DFT results

compound; symmetry; system; method; remark; result; measured
AlVO4 (aluminium vanadate); Cmcm; at the lattice parameters of ScVO4; HSE06; -; computed Eg 4.24 eV; -
ordered TiS1.25Te0.75; P3m1; +1.2% [11-20] uniaxial strain; rVV10; -; average volume per atom 23.1 Å3/atom; -
zinc blende strontium oxide; F-43m; -; r2SCAN+D4; -; static dielectric constant ε0 6.7; SrO (Fm-3m): static permittivity = 13
Li2GeTe3; Imm2; -; BLYP; without LO-TO splitting; top zone-centre optical mode 300 cm-1; -
V2InN; R-3m; -; PBEsol; without LO-TO splitting; top zone-centre optical mode 637 cm-1; -
Li2KAs; R3m; -; r²SCAN; -; average volume per atom 25.3 Å3/atom; -
ZnBeS2; I-42d; -; PBEsol; -; Debye temperature (elastic) 482.4 K; -
ordered Cs0.5Rb0.5LiS; P4mm; -; SG4; -; electron effective mass 0.32 mₑ; -
Mg2SeTe; R3m; -2.4% biaxial strain in the (0001) plane; vdW-DF-cx; -; "strain energy 8.090 meV per atom; direction-averaged in-plane stress σip (positive for tension) -1.797 GPa"; -
fluorite cerium dioxide; -; [001], [110] shear strain component = +4.5%; PBEsol+D4; -; static dielectric constant ε0 27.5; unstrained CeO2 (cubic, Fm-3m): static permittivity = 26
Ni4AgW; F-43m; -; EAM (force field); -; lowest optical phonon frequency at Γ (imaginary shown as negative) 79.17 cm-1; -
Sr4GeS5; I4; at p = 4 GPa; HSE06; -; "a 9.182 angstrom; c lattice constant 5.857 angstrom; calculated density 3.924 g/cm^3; average distance from each atom to its closest neighbor 2.767 angstrom; minimum first-shell distance around S 2.367 angstrom; maximum distance from S to its first-shell neighbors 2.982 angstrom"; -
Pt3Sb; P63/mmc; -; MS-B86bl; -; formation enthalpy -0.12 eV/atom; -
PtAgSrSi2; I-4m2; -; r²SCAN; -; formation enthalpy -0.58 eV/atom; -
SnLiCsCl6; P312; -; PBEsol+D3(BJ); -; formation enthalpy -1.58 eV/atom; -
Ca2As3PN8; P1; -; DD-RSH-CAM; -; computed Eg 4.83 eV; -
SiP (silicon phosphide); P63mc; -; r2SCAN+D3(BJ); -; computed Eg 0.00 eV; SiP (Cmc21): band gap = 1.71 eV
Co9CuPd2; Immm; -; PBEsol; -; average volume per atom 11.3 Å3/atom; -
AlGa2In3Sb6; P3m1; -; PBEsol; -; "G_VRH 23.76 GPa; Young's modulus (Voigt–Reuss–Hill average) 60.88 GPa; C11 80.91 GPa; C12 32.08 GPa; C13 23.59 GPa; C33 97.75 GPa"; -
CuNb; P63/mmc; -; LDA; -; K0 186 GPa; -
ordered Mg0.5Zn0.5O; R-3m; +0.8% [0001] uniaxial strain; HSE06; -; computed smallest direct gap 4.009 eV; Mg0.5Zn0.5O (alloy, P63mc): band gap = 4.5 eV (film)
w-boron nitride; P63mc; [1-100], [11-20] shear strain component = +1.12%; non-SCC DFTB (tight binding); -; lowest optical phonon frequency at Γ (imaginary shown as negative) 461.5 cm-1; -
Ag2TeI4; I4/m; (100) biaxial strain, ε∥ = +1.6%, ε⊥ = 0; MACE-MPA-0 (machine-learned potential); without LO-TO splitting; top zone-centre optical mode 130 cm-1; -
Cu2ZrBi2; P-3m1; -; r²SCAN; -; average volume per atom 24.1 Å3/atom; -
TiCu2S3; C2/m; -; r²SCAN; doubtful; electron effective mass 2.02 mₑ; -
damiaoite (In2Pt); -; +1.5% [110] uniaxial strain; r²SCAN; -; average volume per atom 22.0 Å3/atom; unstrained In2Pt (Fm-3m): volume = 21.37 Å³/atom (diffraction)
Sr2SbCl; R-3m; at the lattice parameters of Sr2AsCl; HSE12; -; computed smallest direct gap 1.646 eV; -
Cu2CdSiS2Te2; Fmm2; at 2 GPa; HSE06; -; computed smallest direct gap 1.330 eV; -
Al6Zn2Ru; P-62m; -; TM; -; DOS within ~0.2 eV of EF 0.369 states/eV per atom; -
ordered Zn2Sn0.5Si0.5O4; F-43m; -; PET-OMAD-S (machine-learned potential); -; "aggregate compressional wave velocity VP 6.126 km s⁻¹; shear sound speed (polycrystalline) 2.642 km s⁻¹; Debye temperature (elastic) 404.1 K"; -
WRu3N4; Pmm2; -; MACE-MPA-0 (machine-learned potential); -; formation enthalpy 0.24 eV/atom; -
D022 niobium trialuminide; I4/mmm; (110)-plane biaxial strain: -2.4%; SCAN+rVV10; -; average volume per atom 15.0 Å3/atom; -